{"formula": "FeRu₃Cu₂Al₆", "sg": "I4mm", "xc": "PET-OMat-S (machine-learned potential)", "bulk modulus B0 [GPa]": 158}
{"formula": "In₃P₂As", "sg": "P3̄m1", "case": "-1% uniaxial deformation along [0001]", "xc": "r2SCAN", "ρ × λ parallel to the c axis [10⁻¹⁶ Ω m²]": 11.45, "E(ε) − E(0) [meV atom⁻¹]": 0.525, "uniaxial stress (tension positive) [GPa]": -0.930}
{"formula": "TiNbGe", "sg": "Ima2", "xc": "MS0", "electronic density of states near the Fermi level (within about 0.2 eV) [states/eV per atom]": 0.596}
{"formula": "Mg₂Sn₃PbAs₄", "sg": "Pm", "xc": "MACE-MPA-0 (machine-learned potential)", "formation energy [eV atom⁻¹]": -0.21}
{"formula": "SrCaAgAs", "sg": "F4̄3m", "xc": "PET-OMAD-S (machine-learned potential)", "remark": "without LO-TO splitting", "highest phonon wavenumber at q = 0 (without LO–TO splitting) [cm⁻¹]": 159}
{"formula": "Sb₂Te₅", "sg": "Fdd2", "xc": "PBEsol", "remark": "doubtful", "cell volume per atom [Å³/atom]": 38.5}
{"formula": "Cs₂NaIrCl₆", "sg": "Fm3̄m", "case": "+0.8% uniaxial deformation along [110]", "xc": "r2SCAN", "lowest zone-center optical phonon frequency (negative if imaginary) [cm⁻¹]": 51.70, "one-third of the trace of the high-frequency dielectric tensor": 3.067, "polarization-averaged long-wavelength refractive index": 1.751}
{"formula": "HgZn₃S₄", "sg": "Cm", "case": "at 1 GPa", "xc": "MVS", "calculated lowest direct band-gap energy E_dir [eV]": 2.388}
{"formula": "Cd7S4Te3", "sg": "R3m", "xc": "HSE06", "average electron effective mass [mₑ]": 0.14}
{"formula": "InNiF₆", "sg": "R3̄", "case": "+1.5% uniaxial deformation along [0001]", "xc": "PET-OMat-S (machine-learned potential)", "remark": "without LO-TO splitting", "highest phonon wavenumber at q = 0 (without LO–TO splitting) [cm⁻¹]": 605}
{"formula": "NiAuPb₂", "sg": "P3̄m1", "case": "(101̄0) plane strained biaxially by -3.6%, remaining dimensions unchanged", "xc": "HSE06", "calculated bandgap [eV]": 0.00}
{"formula": "Zr₂AgAl", "sg": "P4/mmm", "xc": "PET-MAD-S 1.6 (machine-learned potential)", "formation energy [eV atom⁻¹]": -0.27}
{"formula": "AgCa₂GaSe₄", "sg": "I4̄2m", "xc": "PBE0", "calculated lowest direct band-gap energy E_dir [eV]": 3.261}
{"formula": "Rb₂Ag₂SeTe", "sg": "P6̄m2", "xc": "AM05", "lowest zone-center optical phonon frequency (negative if imaginary) [cm⁻¹]": 29.83}
{"formula": "WAg₃", "sg": "Pmmm", "xc": "PBEsol", "cell volume per atom [Å³/atom]": 16.3}
{"formula": "NiAs-type SnCu", "sg": "P6₃/mmc", "xc": "TM", "cell volume per atom [Å³/atom]": 18.1, "expt.": "volume = 19.33 Å³/atom (diffraction)"}